ReSi2 (I4/mmm): theory against experiment

Formation energy
- experiment: -90.4 kJ/mol, or -0.312 eV/atom (formation enthalpy, tetragonal, 298 K, uncertainty 31.4 kJ/mol)
- calculated, r2SCAN+rVV10: -0.169 eV/atom
- calculated, DFT-PBEsol: -0.281 eV/atom
- calculated, DFT (r2SCAN): -0.151 eV/atom
- calculated, DFT-PBE: -0.182 eV/atom

Density
- experiment: 10.66 g/cm³ (tetragonal)
- experiment: 10.7 g/cm³ (MoSi2 type (C11b), X-ray density)
- experiment: 10.71 g/cm³ (tetragonal, MoSi2 type)
- calculated, DFT-PBE: 10.07 g/cm³
- calculated, DFT (r2SCAN): 10.28 g/cm³
- calculated, DFT-PBEsol: 10.31 g/cm³
- calculated, r2SCAN+rVV10: 10.33 g/cm³

Volume
- experiment: 12.58 Å³/atom (diffraction)
- calculated, DFT-PBEsol: 13.02 Å³/atom
- calculated, DFT (r2SCAN): 13.04 Å³/atom
- calculated, DFT-PBE: 13.33 Å³/atom
- calculated, r2SCAN+rVV10: 12.98 Å³/atom